Computed values

Q: What does DFT (r2SCAN) give for CV$_2$ in P-3m1, #164?
A: The volume is 10.8 Å³/atom.
In the lab, CV2 (Pbcn) shows a volume of 10.99 Å³/atom (diffraction).

Task: estimate the SevenNet-0 (machine-learned potential) result for Ir2Co5NiGe4 in Fmm2.
Answer: volume 12.8 Å³/atom